{"formula": "K₂LiRhH₆", "sg": "Fm-3m, No. 225", "xc": "DFT (r2SCAN)", "shear modulus μ [GPa]": 19, "E-modulus [GPa]": 47}
{"formula": "zinc-blende AlP", "sg": "F-43m", "xc": "r2SCAN+rVV10", "shear modulus μ [GPa]": 51, "E-modulus [GPa]": 129}
{"formula": "Mn3Al2Si4", "sg": "Cmcm", "xc": "DFT (r2SCAN)", "shear modulus μ [GPa]": 117, "E-modulus [GPa]": 271}
{"formula": "Bi₃CuO₆", "sg": "P2/m, No. 10", "xc": "r2SCAN+U+rVV10", "shear modulus μ [GPa]": 38, "E-modulus [GPa]": 102}
{"formula": "ThFe₄Si", "sg": "P3m1, No. 156", "xc": "DFT (r2SCAN)", "shear modulus μ [GPa]": 52, "E-modulus [GPa]": 136}
{"formula": "PbFe4PoO9", "sg": "Pmc21", "xc": "DFT (r2SCAN)", "shear modulus μ [GPa]": 41, "E-modulus [GPa]": 104}
{"formula": "γ-ferric oxyhydroxide", "sg": "Cmc2₁, No. 36", "xc": "r2SCAN+U+rVV10", "shear modulus μ [GPa]": 51, "E-modulus [GPa]": 132}
{"formula": "TiTcO₄", "sg": "Cmmm, No. 65", "xc": "DFT (r2SCAN)", "shear modulus μ [GPa]": 102, "E-modulus [GPa]": 269}
{"formula": "Cr₃BO₆", "sg": "Pnma, No. 62", "xc": "r2SCAN+U", "shear modulus μ [GPa]": 123, "E-modulus [GPa]": 311}
{"formula": "KBa7Ni8O24", "sg": "P-6m2", "xc": "DFT (r2SCAN)", "shear modulus μ [GPa]": 30, "E-modulus [GPa]": 80}
{"formula": "TiWO₄", "sg": "C2/m, No. 12", "xc": "DFT (r2SCAN)", "shear modulus μ [GPa]": 109, "E-modulus [GPa]": 284}
{"formula": "CuZnVO₄", "sg": "R3, No. 146", "xc": "r2SCAN+U+rVV10", "shear modulus μ [GPa]": 17, "E-modulus [GPa]": 48}
{"formula": "wurtzite HgSe", "sg": "P63mc", "xc": "DFT (r2SCAN)", "shear modulus μ [GPa]": 13, "E-modulus [GPa]": 37, "measured": "HgSe (F-43m): shear modulus = 14.8 GPa (isotropic average of measured elastic constants)"}
{"formula": "Sr₂ScRuO₆", "sg": "P2₁/c, No. 14", "xc": "DFT (r2SCAN)", "shear modulus μ [GPa]": 76, "E-modulus [GPa]": 197}
{"formula": "zinc tin phosphide", "sg": "Pna2₁, No. 33", "xc": "DFT (r2SCAN)", "shear modulus μ [GPa]": 43, "E-modulus [GPa]": 108}
{"formula": "holmium orthovanadate", "sg": "P4/nbm, No. 125", "xc": "DFT (r2SCAN)", "shear modulus μ [GPa]": 64, "E-modulus [GPa]": 170}